Calculations on NbGaCGe (P3m1) (pressurized to 1.5 GPa) with PBE yield a density of states within about 0.2 eV of the Fermi energy of 0.427 states/eV per atom.
In the lab, TaTe2 (C2/m) shows a plasma energy of 2.83 eV (in the basal plane, 300 K, ab-plane reflectance). Calculations on TaTe2 (tantalum ditelluride) (R-3m) with PBE+D3(BJ) yield a density of states within about 0.2 eV of the Fermi energy of 0.639 states/eV per atom, an average electron speed at the Fermi level of 5.023 10⁵ m/s, a Drude plasma energy ħω_p averaged over directions of 4.175 eV, an ωp (basal plane) of 4.806 eV, a c-axis Drude plasma frequency of 2.466 eV and a ⟨ρλ⟩ (orientational average) of 14.73 10⁻¹⁶ Ω m².
With PBEsol, we obtain for AlWTiC (P-6m2) (pressurized to 8 GPa) a density of states within about 0.2 eV of the Fermi energy of 0.523 states/eV per atom.
With r2SCAN, we obtain for Ir2Cu3Al3 (P-6m2) a density of states within about 0.2 eV of the Fermi energy of 0.390 states/eV per atom.